DFT results

Li2MgZnH6 (R3), at 12 GPa by r2SCAN+D4 => direction-averaged optical dielectric constant 4.579, n∞ (orientational average) 2.140, refractive index difference ne − no 0.027
ZrSiC₂ (P3m1) by DFT (PBEsol) (remark: doubtful) => me* 0.24 m₀
NbS2F2 (P-1), at 1 GPa by rVV10 => mean atomic volume 16.5 Å³ per atom
Fe6Ga2C (P4/mmm) by DFT (PBEsol) => total magnetic moment per atom 1.12 μ_B/atom
TiLi₂O₃ (Imm2) by DFT (PBEsol) => lowest zone-center optical phonon frequency (negative if imaginary) 160.7 cm-1, direction-averaged optical dielectric constant 5.057, orientation-averaged phonon thermal conductivity at room temperature 10.09 W/(m·K), average lattice thermal conductivity of the isotopically pure crystal at room temperature 10.21 W/(m·K), n∞ (orientational average) 2.249; vs experimental value: TiLi2O3 (C2/c): thermal conductivity 3 W/(m K) (polycrystal, 300 K, laser flash diffusivity and heat capacity)
Ir2InGa (P4/mmm) by MS-PBEl => ΔHf -0.23 eV/atom
Mg2Si2PAs3 (C2) by hybrid DFT (HSE06) => ΔHf -0.43 eV/atom
Y2Pt3RhAl2 (P3m1) by r2SCAN+rVV10 => electronic density of states near the Fermi level (within about 0.2 eV) 0.458 states/eV per atom
BeO (P42/mnm), +2.4% biaxial strain in the (100) plane by PET-OMat-S+D3(BJ) (machine-learned potential) => orientation-averaged phonon thermal conductivity at room temperature 177.3 W/(m·K), κph(300 K) perpendicular to the c axis 142.6 W/(m·K), lattice thermal conductivity parallel to c (300 K) 246.8 W/(m·K), average lattice thermal conductivity of the isotopically pure crystal at room temperature 178.9 W/(m·K); vs experimental value: unstrained BeO (P63mc): thermal conductivity 270 W/(m K) (substrate ceramic), thermal conductivity 2.1 W/(cm K) (density 2.8 g/cm3); unstrained BeO (bromellite, P63mc): thermal conductivity 370 W/(m K) (in the basal plane)
Al₃BP₃As (Pmm2), ε_biax = +1.5% in the (001) plane by GFN1-xTB (tight binding) => mean atomic volume 19.2 Å³ per atom
TaRbF₃ (Pm-3m), biaxially strained by -2.25% in the (001) plane, cell otherwise fixed by PET-OMAD-S (machine-learned potential) => E_strained − E_unstrained 9.475 meV per atom, half-trace of the in-plane stress tensor (compression negative) -5.025 GPa
SnGe₅Se₅Te (P3m1), at a pressure of 1 GPa by hybrid DFT (HSE06) => relative volume variation -2.788 %
RhCoPd2As2 (P-4m2) by DFT (PBEsol) => B0 185 GPa
Al₃VNb₂ (C2/m) by SCAN+rVV10 => electronic density of states near the Fermi level (within about 0.4 eV) 0.543 states/eV per atom
RbNa₂PS₄ (I-42m) by DFT (LDA) (remark: doubtful: it includes the strain energy of another functional's geometry) => ΔHf -1.01 eV/atom
MgSiO₃ (C2/m) by AM05 (remark: doubtful: it includes the strain energy of another functional's geometry) => ΔHf -2.81 eV/atom; vs experimental value: MgSiO3 (α1): formation enthalpy -1548.9 kJ/mol (298 K)
A15 IrTi₃ (Pm-3n), ε_biax = +3.6% in the (001) plane by HSE12s => calculated band gap 0.00 eV; vs experimental value: unstrained IrTi3 (A15, Pm-3n): band gap 0 eV (a metal, no gap)
Mg₂Hg₂Se₃Te (P-4m2), ε_biax = -1.6% in the (100) plane by DFT (LDA) (remark: doubtful: the gap is so narrow that the bands may be crossed or inverted) => calculated band gap 0.11 eV
alpha′-Ag3In (Pm-3m), +1.12% shear strain between [001] and [110] by hybrid DFT (HSE06) => lowest zone-center optical phonon frequency (negative if imaginary) 90.71 cm-1
InHg₂AgS₄ (I-42m), uniaxial [001] strain of +1% by DFT (LDA) => lowest zone-center optical phonon frequency (negative if imaginary) 21.21 cm-1
SnIn₂AgSr (I4mm) by SevenNet-0 (machine-learned potential) => B0 38 GPa
V10CoNi (C2/m) by hybrid DFT (HSE06) => electronic density of states near the Fermi level (within about 0.4 eV) 0.779 states/eV per atom
YZrAl4 (F-43m) by rSCAN => electronic density of states near the Fermi level (within about 0.2 eV) 0.337 states/eV per atom
Zn3CdAs8 (P-3m1) by DFT (LDA) (remark: doubtful) => electronic density of states near the Fermi level (within about 0.4 eV) 0.389 states/eV per atom